Ba1 P3 (#12), biaxially strained by +1% in the (100) plane | r2SCAN meta-GGA | calculated lowest direct band-gap energy E$_{dir}$ 0.959 eV
In3 S1 Sb1 Se1 (#63) | TM | mean density of states in a window of roughly ±0.4 eV centred on E$_F$ 0.322 states/eV per atom
TiNb4 (R-3m) | r2SCAN+SOC | mean density of states in a window of roughly ±0.2 eV centred on E$_F$ 1.404 states/eV per atom
w-BN | rSCAN | calculated lowest direct band-gap energy E$_{dir}$ 8.987 eV; vs measured: BN (hexagonal (layered), P63/mmc): smallest direct gap = 6.42 eV (film, 300 K, photocurrent excitation spectroscopy)
S5 Se1 Sn1 Ti2 (#156), constrained to the Hf$_2$SnS$_5$Se lattice | optB86b-vdW (remark: doubtful: the gap is so narrow that the bands may be crossed or inverted) | calculated lowest direct band-gap energy E$_{dir}$ 0.115 eV
Al4 Ca1 O8 Sr1 (#6) | MS1 | calculated bandgap energy 5.52 eV
Rh2Ni2Mg3In (Fmmm) | RPA@r2SCAN | formation enthalpy -0.38 eV/atom
As1 In6 P5 (#115) | r2SCAN meta-GGA (remark: without LO-TO splitting) | maximum zone-center phonon frequency (no LO-TO splitting) 333 1/cm
Mg1 Rh1 Sc1 Sn1 (#216) | AM05 | V/N 18.2 A^3/atom
As3 La4 Sb1 (#65) | DFT (PBEsol) | mass density 6.296 g/cm³ | mean nearest-neighbour distance 3.068 Å | a 8.773 Å | b-axis length 12.40 Å | c-axis lattice parameter 4.376 Å | average distance from the La site to its 6 nearest neighbors 3.099 Å
Ag1 Cl6 Na1 Sr2 (#146) | r2SCAN meta-GGA (remark: without LO-TO splitting) | maximum zone-center phonon frequency (no LO-TO splitting) 218 1/cm
Ge2 Pb1 Te3 (#8), biaxially strained by +1% in the (001) plane | DFT (PBEsol) (remark: without LO-TO splitting) | maximum zone-center phonon frequency (no LO-TO splitting) 139 1/cm
Mg2 P2 Sr1 (#164) | DFT-LDA | calculated lowest direct band-gap energy E$_{dir}$ 2.027 eV
Br1 Cl1 Fr3 H1 (#12) | r2SCAN meta-GGA (remark: doubtful) | reciprocal of the direction-averaged inverse hole effective mass 7.075 m_e
Hg1 K2 S2 Se2 Si1 (#5) | PET-OMAD-S+D3(BJ) (machine-learned potential) | frequency of the lowest Γ-point optical mode (negative values denote imaginary frequencies) 55.76 1/cm
F5 K2 Sc1 (#123) | DFT (PBEsol) (remark: doubtful) | reciprocal of the direction-averaged inverse hole effective mass 4.261 m_e
Dy2ScInO (P4/mmm) | HSE06 hybrid DFT | V/N 20.5 A^3/atom
Ba1 Ca1 F4 (#141) | r2SCAN+rVV10+SOC | calculated bandgap energy 7.27 eV
Ru5 V1 (#65) | r2SCAN meta-GGA | mean density of states in a window of roughly ±0.2 eV centred on E$_F$ 1.040 states/eV per atom
Al1 Ni1 Zn1 Zr1 (#187) | r2SCAN meta-GGA | mean density of states in a window of roughly ±0.2 eV centred on E$_F$ 0.307 states/eV per atom
InGa2AlO6 (R-3) | MS-B86bl (remark: doubtful: the cell isn't fully relaxed) | V/N 10.8 A^3/atom
Se1 Sn3 Te2 (#164) | r2SCAN meta-GGA (remark: without LO-TO splitting) | maximum zone-center phonon frequency (no LO-TO splitting) 142 1/cm
NaAgNb6O16 (C2) | EV93 | mean electronic dielectric constant ε$_∞$ 5.698 | mean long-wavelength refractive index 2.387
C1 Ge3 Pb1 Si3 (#25), +3.6% biaxial (100) strain at constant perpendicular cell length | GFN1-xTB (tight binding) | frequency of the lowest Γ-point optical mode (negative values denote imaginary frequencies) 59.46 1/cm